At the PBE level, Al3GaNi2 in Pmmm (P = 3 GPa) shows a mean atomic volume of 15.0 A^3/atom.
According to RPBE, TiTaO4 in Cmmm has a mean atomic volume of 11.7 A^3/atom.
According to PBEsol, CaCoNiAs2 in I-4m2 has a mean atomic volume of 15.9 A^3/atom.
At the PET-OMat-S (machine-learned potential) level, KNaTa2S6 in P4/mmm shows a mean atomic volume of 22.8 A^3/atom.
As measured, YTaO4 (P2/c) has a volume of 12.21 Å³/atom (diffraction). According to SevenNet-l3i5 (machine-learned potential), M'-yttrium orthotantalate has a mean atomic volume of 12.7 A^3/atom.
According to CHGNet 0.3.0+D3(BJ) (machine-learned potential), AlB3N4 in Pmm2 (P = 2 GPa) has a mean atomic volume of 9.3 A^3/atom.
At the PBE level, scandium orthoniobate (ScNbO4) in P-4m2 shows a mean atomic volume of 10.8 A^3/atom.
At the r2SCAN level, NaAgSe in P4/nmm shows a mean atomic volume of 23.5 A^3/atom.
According to SevenNet-0 (machine-learned potential), HfTaMoSi6 in P2 (+1.2% biaxial strain in the (100) plane) has a mean atomic volume of 14.9 A^3/atom.
According to SevenNet-l3i5 (machine-learned potential), GeInPd2 in C222 has a mean atomic volume of 17.6 A^3/atom.
According to MEAM (force field), Co3Cu4 in R-3m (+3% biaxial strain in the (0001) plane) has a mean atomic volume of 12.0 A^3/atom.
In experiments on InAs (F-43m), the volume is 27.79 Å³/atom (diffraction). At the PBE level, zinc-blende indium monoarsenide in F-43m shows a mean atomic volume of 29.4 A^3/atom.
According to PBEsol, GeHf3O8 in Pmm2 has a mean atomic volume of 10.7 A^3/atom.
In the lab, LiVS2 (P-3m1) shows a volume of 15.19 Å³/atom (diffraction). According to PBE, LiVS2 in P-3m1 (remark: doubtful) has a mean atomic volume of 15.0 A^3/atom.
According to PBEsol, O5TiW in Pmn21 (P = 10 GPa) has a mean atomic volume of 12.4 A^3/atom.
At the PBEsol level, PtZr3 in P63/mmc shows a mean atomic volume of 19.6 A^3/atom.
At the r2SCAN level, WCS in C2/m shows a mean atomic volume of 11.9 A^3/atom.
At the PBE+D3(BJ) level, Al2O6PbTi in P-3m1 shows a mean atomic volume of 11.3 A^3/atom.
According to SevenNet-l3i5 (machine-learned potential), In4SbBi3 in Amm2 (+1.6% uniaxial strain along [010]) has a mean atomic volume of 31.1 A^3/atom.
At the PBEsol level, Cd2Mg3Se3Te2 in R3m shows a mean atomic volume of 29.5 A^3/atom.
At the PBE level, Pt3GeSi in Cmcm (-1% biaxial strain in the (001) plane) shows a mean atomic volume of 15.7 A^3/atom.
According to MACE-MPA-0 (machine-learned potential), Ga3PSb2 in C2221 has a mean atomic volume of 26.3 A^3/atom.
At the PET-MAD-S 1.6 (machine-learned potential) level, Al10MoNi in P312 shows a mean atomic volume of 14.8 A^3/atom.
According to optB88-vdW, S2Se2TiZr in P3m1 (ε_biax = -3% in the (0001) plane) has a mean atomic volume of 21.7 A^3/atom.
At the PBE+D3(BJ) level, SnTe4V in P3m1 (AFM, alternating (10-10) planes) shows a mean atomic volume of 27.6 A^3/atom.
At the SevenNet-0 (machine-learned potential) level, SrPbRu2O6 in P4/mmm shows a mean atomic volume of 12.7 A^3/atom.
When Cs2O (R-3m) is measured, the volume is 33.10 Å³/atom (diffraction). At the PET-OMat-S (machine-learned potential) level, anti-CdCl2-type dicesium oxide in R-3m shows a mean atomic volume of 36.5 A^3/atom.
At the SevenNet-l3i5 (machine-learned potential) level, BeO2Zn in Pmn21 (ε_biax = -1% in the (001) plane) shows a mean atomic volume of 9.2 A^3/atom.
According to rVV10, CoGe4Pd in R-3m (P = 10 GPa) has a mean atomic volume of 16.2 A^3/atom.
As measured, BN (F-43m) has a volume of 5.91 Å³/atom (diffraction). At the CHGNet 0.3.0 (machine-learned potential) level, c-boron nitride shows a mean atomic volume of 5.9 A^3/atom.
At the MACE-MPA-0 (machine-learned potential) level, N2NbTa in Ama2 (ε_biax = +0.8% in the (100) plane) shows a mean atomic volume of 11.0 A^3/atom.
According to PBE, LaMgMoO6Tl in F-43m has a mean atomic volume of 12.9 A^3/atom.